Computed values

| formula | symmetry | system | theory | result | measured |
|---|---|---|---|---|---|
| 20 um 2H-Al3GaN4 with 4E15/cm3 doping | - | - | Band-to-band tunnelling model with HSE06 gap and PBE momentum matrix elements | log10 of the tunnelling current at breakdown -14.7 A/cm² | - |
| Si–O–Si(O) dimer terminated by NC on the left and OH on the right | - | - | VASP (PBE, half hole) | O 1s shift -0.72 eV; Si 2p shift of the right atom 1.91 eV | - |
| CaN2Nb | R-3m | - | r2SCAN | net moment 0.00 μB per atom | - |
| Ni4PSi | Pmc21 | - | r2SCAN | energy of formation -0.49 eV per atom | - |
| H–Si–S–Si(NH)–OCH3 dimer under −1% strain | - | - | VASP (PBE, half hole) | O 1s shift 0.09 eV; Si 2p shift of the left atom 0.83 eV | - |
| HgO4W | C2/c | - | r2SCAN+D4 | volume 13.5 Å³ per atom | volume = 13.47 Å³/atom (295 K, diffraction) |
| CuNi3Sn3Zr3 | P3m1 | interstitial helium (He(i)) | r2SCAN | binding energy of one added He atom -1.51 eV; volume that one added He atom takes up 4.0 Å³; change of the cell's net moment with one He atom added 0.00 μB | - |
| CsHgSe3Y | Cmcm | interstitial hydrogen (H(i)) | r2SCAN+rVV10, against HSE06's band edges | defect's donor level, below the conduction-band bottom 0.76 eV; defect's acceptor level, above the valence-band top 1.60 eV; defect's deepest level, from the nearer band edge 0.76 eV | - |